Crystal & Symmetry & System & Functional & Remark & Result & measured \\
\hline
ordered HfZrMo₀.₇₅W₀.₂₅Ir & P4̄3m & biaxial ε∥ = +1.5%, (001) plane & PET-MAD-S 1.6 (machine-learned potential) & - & strain-induced change in total energy 8.307 meV atom⁻¹; avg. in-plane stress (+ = tension) 4.796 GPa & - \\
Mn₃Fe₃Ga₂ & Pmmm & - & r2SCAN-L & doubtful: it includes the strain energy of another functional's geometry & formation enthalpy -0.08 eV per atom & - \\
C5H3BrN2Te2 & P1 & at 4 GPa & r2SCAN+D3(BJ) & - & harmonic average of the effective mass of holes over crystal directions 0.406 m_e & - \\
Fe₇Ni & Pmmm & - & PBEsol+SOC & - & net magnetic moment μ 2.28 μB/atom & - \\
EuRuAs & P4/nmm & - & rVV10+SOC & - & N(E) within ~0.2 eV of EF 1.670 states/eV per atom; maximum local spin moment 6.542 Bohr magnetons; maximum absolute m_orb over all atomic sites 0.354 Bohr magnetons & - \\
MnGa₂PO₈ & Cmmm & - & PET-OMat-S (machine-learned potential) & - & bulk modulus B 172 GPa & - \\
Cu₂CdSiSe₄ & Ama2 & - & PBEsol & without LO-TO splitting & ω_max(Γ) 366 1/cm & - \\
A15-type V₃Ge & - & -1.5% strain applied along the [110] axis & PET-MAD-S 1.6 (machine-learned potential) & - & mean atomic volume 13.3 Å³ per atom & unstrained V3Ge (Pm-3n): volume 13.65 Å³/atom (diffraction) \\
ordered CsCaP₀.₅As₀.₅ & P4mm & - & PBEsol & - & θD from the mean sound velocity 185.9 K & - \\
V2TiSi2C5 & P3m1 & +1% biaxial strain in the (0001) plane, other dimensions held & LDA & doubtful: the average over energy may be far from the value at the Fermi level itself, and can even change the other way & N(E) within ~0.2 eV of EF 0.497 states/eV per atom & - \\
Al7PSb6 & I-4m2 & - & PBEsol & doubtful & mean clamped-ion dielectric constant 11.83; mean long-wavelength refractive index 3.439 & - \\
LaAg₂AlPb & I4mm & I4mm ordering, 100% unlike pairs & r²SCAN & - & formation enthalpy -0.38 eV per atom & - \\